1. Sn2S3Se (space group Pmc21): revTPSS (remark: doubtful: it includes the strain energy of another functional's geometry) E_f -0.5 eV/atom
2. Ge4SSe3, isolated sheet: DFT-PBEsol ionization energy 4.3 eV
3. Cd3Se2Te (space group P63mc), (10-10)-oriented surface, 3.8 Å thin film: HSE06@PBE conduction band minimum below the vacuum level 3.6 eV
4. Sc2TiSiO7 (space group Cm), (010) surface, 8.7 Å film: HSE03 ionization energy 7.3 eV
5. ScGaN2 (space group R-3m), gallium-site magnesium, substitution level 1/7: LAK computed max. energy gap near EF 2.228 eV, computed highest occupied to lowest unoccupied eigenvalue gap 0.000 eV
6. GeSi9 (space group R3m): DFT-PBEsol a 3.857 Å, c 47.21 Å
7. Ba3Au2 (space group R-3), neutral Ba vacancy (4-fold site), 30-atom cell: DFT-PBEsol DOS within ~0.4 eV of EF 0.803 states/eV per atom
8. YSc4N5 (space group I4/m), (110)-oriented surface, 5.1 Å thin film: DFT-PBEsol E_surf 2.1 J/m^2
9. HfSn3S8 (space group P-3m1), sheet, 3 layers: DFT (LDA) ionization energy 6.8 eV
10. Sn2GeSi (space group R3m), (11-20)-oriented surface, H-capped slab of thickness 4.3 Å: PBE+D3 ionization energy 4.7 eV
11. B2 MgSc (space group Pm-3m), neutral Mg-on-Sc antisite, 32-atom cell: DFT (r2SCAN) average outward movement of the atoms coordinating the defect site -0.015 Å, maximum change in position of a host atom 0.016 Å
12. Janus PtSSe, isolated sheet, 3 layers thick: PBE+D3(BJ) (remark: doubtful) WF 5.6 eV
13. TeSe3 (space group Im-3m): DFT-PBEsol (remark: doubtful) alloy formation energy referenced to the Pm-3m phases of tellurium and selenium -18.71 meV/atom
14. hcp Co (space group P63/mmc): DFT-PBEsol DOS within ~0.4 eV of EF 0.962 states/eV per atom, spin polarization around the Fermi energy -48.19 %, largest atomic spin magnetic moment 1.655 μ_B [lab value: ordered moment 1.71 μB (powder, for Co)]
15. Ruddlesden–Popper Li2SrNb2O7 (space group Cmcm): DFT-PBEsol a 17.96 Å, unit-cell parameter b 5.585 Å, c 5.570 Å [lab value: a = 18.007, b = 5.598, c = 5.592 Å (diffraction, on the paper's own axes)]
16. Ti2PBr (space group P-6m2), (11-20) surface, 5.1 Å film: DFT-PBE WF 4.3 eV
17. TiPtSi2 (space group Pmc21), (010)-oriented surface, 18.7 Å thin film: DFT-PBE WF 4.8 eV
18. In2AlAs3 (space group I-4m2): PET-MAD-S 1.6 (machine-learned potential) E_f -0.4 eV/atom
19. L12 VPt3, (111)-oriented surface, 4.5 Å thin film: DFT-PBE DOS within ~0.2 eV of EF 0.994 states/eV per atom, spin polarization around the Fermi energy 16.75 %, largest atomic spin magnetic moment 0.189 μ_B
20. Zr2SnGeSi2N8 (space group Pm): MACE-MPA-0+D3(BJ) (machine-learned potential) E_f -0.8 eV/atom
21. ZrSiC2 (space group P63mc), (10-10) surface, 14.2 Å film: DFT (r2SCAN) ionization energy 3.1 eV
22. CsNC (space group Amm2), (010)-oriented surface, 11.5 Å thin film: r²SCAN+D4 E_surf 0.2 J/m^2
23. GeSiO4 (space group Cmmm), (010)-oriented surface, 12.3 Å thin film: PBE0@PBE computed E_gap 5.0 eV
24. MgCrO4 (space group I41/amd): AM05 computed direct band gap 1.980 eV
25. face-centered cubic Ni, (110)-oriented surface, 18.4 Å thin film: MEAM (force field) E_surf 2.2 J/m^2 [lab value: Ni (Fm-3m): mean surface energy 1.81 J/m² (solid at melting point)]
26. TaMoN (space group P4/nmm): DFT-PBE a 3.094 Å, c 7.841 Å, ρ 12.87 g/cm3, average nearest-neighbor distance ⟨dNN⟩ 2.194 Å, shortest interatomic distance 2.185 Å [lab value: a = 3.081, c = 7.8 Å (diffraction)]
27. eta2-AlCu, (010)-oriented surface, 8.0 Å thin film: DFT (LDA) average nearest-neighbor distance ⟨dNN⟩ 2.438 Å, separation of the film's two opposite outermost atomic planes 6.298 Å, shortest interatomic distance 2.373 Å
28. CdCaAsCl (space group P-6m2): DFT-PBE atomic volume 29 Å³/atom
29. YAlN2 (space group R-3m), yttrium-site zinc, substitution level 1/7: PBE0 (remark: doubtful) total magnetization of the cell 0.000 μ_B, largest atomic spin magnetic moment 0.000 μ_B
30. GaH3 (space group Fd-3m): DFT (r2SCAN) E_f 0.2 eV/atom
31. Au2AgSn (space group Cmcm), (001)-oriented surface, 4.9 Å thin film: DFT-PBEsol E_surf 0.7 J/m^2
32. HfSSe (space group Cm), isolated sheet, 1 ML: HSE06@PBE ionization energy 6.2 eV